Computed values

When Rb3AgH4 (rubidium silver hydride) in Imm2 is calculated with HLE16, the electron band mass is 0.97 m_0.
We ran DFT (PBEsol) on Cs3NaPd2H4 (cesium sodium palladium hydride) in Amm2 (remark: doubtful) and found that its orientationally averaged effective hole mass (harmonic average) is 1.566 m_0.
We ran BEEF-vdW on hcp aluminum (+5.4% shear, axes [0001] and [11-20]) and found that its density of states within about 0.2 eV of the Fermi energy is 0.422 states/eV per atom and its Fermi-surface average of vF is 14.30 10⁵ m/s.
When BiGa2AlN4 (bismuth gallium aluminum nitride) in Aem2 is calculated with MACE-MPA-0 (machine-learned potential), the atomic volume is 13.3 Å3/atom.
We ran hybrid DFT (HSE06) on magnesium orthogermanate in Fd-3m (P = 7.5 GPa) and found that its lattice constant a is 8.137 Å, its mass density is 4.567 g cm⁻³, its average nearest-neighbor distance ⟨dNN⟩ is 1.840 Å, its minimum first-shell coordination distance d_min of O is 1.762 Å, its maximum distance from O to its first-shell neighbors is 1.762 Å and its ΔV/V is -3.775 %. In experiments on Mg2GeO4 (Fd-3m) at ambient pressure, a = 8.246 Å (diffraction). In experiments on Mg2GeO4 (spinel, Fd-3m) at ambient pressure, the density is 4.389 g/cm³ (single crystal, 298 K).
We ran DFT (r2SCAN) on α-bismuth oxide (uniaxial strain ∥ [100]: -1%) and found that its orientationally averaged effective hole mass (harmonic average) is 1.175 m_0, its elastic strain energy is 0.333 meV atom⁻¹ and its uniaxial normal stress (compression negative) is -0.655 GPa.
When Ti2ZrMoS8 in P2/m (-1.5% uniaxial strain along [100]) is calculated with r²SCAN+rVV10, the density of states within about 0.4 eV of the Fermi energy is 0.294 states/eV per atom, the spin polarisation of the electronic states near the Fermi level is 32.60 % and the largest local magnetic moment (spin contribution) is 1.329 μ_B.
We ran DFT (PBEsol) on CoNi3Se4 (cobalt nickel selenide) in P-43m (ε_biax = -0.5% in the (110) plane) and found that its atomic volume is 17.6 Å3/atom.
When Fe2PtPdNi2 in P4/mmm is calculated with hybrid DFT (HSE06) (remark: doubtful: it relaxed to a cell whose proportions differ from the given one's by over 8%), the enthalpy of formation is -0.27 eV atom⁻¹.
We ran hybrid DFT (HSE06) on MnBPb in P2_1/m (FM configuration) and found that its density of states within about 0.4 eV of the Fermi energy is 0.344 states/eV per atom, its spin polarisation of the electronic states near the Fermi level is -4.38 % and its largest local magnetic moment (spin contribution) is 3.461 μ_B.
We ran TASK on neptunium dihydride in Fm-3m ((001) in-plane biaxial strain of +2.4%, no out-of-plane cell relaxation) (remark: not the ground state) and found that its density of states within about 0.2 eV of the Fermi energy is 1.279 states/eV per atom, its Fermi-surface average of vF is 1.507 10⁵ m/s, its spin polarisation of the electronic states near the Fermi level is 82.67 % and its largest local magnetic moment (spin contribution) is 4.110 μ_B.
We ran DFT (r2SCAN) on B7N2P5 in I-4m2 and found that its enthalpy of formation is -0.35 eV atom⁻¹.
When C2H7N3S2 in P-1 (P = 3 GPa) is calculated with HSE06+D3(BJ) (remark: doubtful: the cell may not be fully relaxed), the theoretical band gap is 2.34 eV.
When intermetallic TaCrIr6 in P4/mmm is calculated with OFR2, the density of states within about 0.2 eV of the Fermi energy is 0.636 states/eV per atom, the spin polarisation of the electronic states near the Fermi level is 34.35 % and the largest local magnetic moment (spin contribution) is 1.993 μ_B.
When intermetallic TiFe4In in F-43m (ε_biax = +1.6% in the (111) plane) is calculated with WC (remark: doubtful), the density of states within about 0.2 eV of the Fermi energy is 0.651 states/eV per atom, the spin polarisation of the electronic states near the Fermi level is 12.40 % and the largest local magnetic moment (spin contribution) is 1.829 μ_B.
When intermetallic Ir7Ni2 in P-31m is calculated with DFT (r2SCAN), the density of states within about 0.2 eV of the Fermi energy is 1.177 states/eV per atom, the Voigt–Reuss–Hill shear modulus is 185.0 GPa, the Hill-averaged Young's modulus is 470.0 GPa, the C11 is 621.4 GPa, the C12 is 228.4 GPa and the C13 is 182.3 GPa.